First-principles data

| Crystal | Symmetry | Case | experimental value | Theory | Result |
|---|---|---|---|---|---|
| orthorhombic Br1 Cs1 I2 Pb1 | Pmmm | started as Pmmm | Br1 Cs1 I2 Pb1 (P21/m): volume 48.16 Å³/atom (295 K, diffraction) | DFT-PBEsol | volume 43.8 Å³/atom |
| tetragonal K1 La1 O6 Ti2 | P4/mmm | -1.5% biaxial strain in the (100) plane | - | DFT (LDA) | energy relative to the unstrained cell 7.665 meV/atom; mean in-plane stress, positive in tension -7.019 GPa |